Cr3Al (space group Pm-3n) was studied in BEEF-vdW, where its volume equals 12.1 Å³/atom.
Experimentally, CO2 (Pa-3) at ambient pressure has a volume of 14.82 Å³/atom (150 K, diffraction). Within DFT-LDA, CO2 (space group R-3c) (at a pressure of 3 GPa) is found to have a volume of 10.7 Å³/atom.
Within HSE06 hybrid DFT, Cr3Mo3Ge2 (space group R32) is found to have a volume of 13.2 Å³/atom.
Ag12AuIn3 (space group P4/mmm) was studied in GGA-PBEsol, where its volume equals 17.5 Å³/atom.
Within SOGGA, Li3NbS2Se2 (space group Cmm2) ((100) in-plane biaxial strain of +1.6%) is found to have a volume of 28.6 Å³/atom.
Within r2SCAN meta-GGA, HfPd4Al3 (space group R-3m) is found to have a volume of 15.3 Å³/atom.
In experiments on HgS (F-43m), the volume is 25.05 Å³/atom (diffraction). NaCl-type HgS was studied in GGA-PBEsol, where its volume equals 20.4 Å³/atom.
Within TM, IrAl3 (space group P6_3/mmc) is found to have a volume of 15.1 Å³/atom.